{"formula": "Cu2Sb-type MnAlGe", "sg": "P4/nmm", "case": "+1% uniaxial strain along [100]", "xc": "PET-OMat-S (machine-learned potential)", "volume per atom [Å^3/atom]": 14.9, "experimental value": "unstrained MnAlGe (P4/nmm): volume = 15.15 Å³/atom (diffraction)"}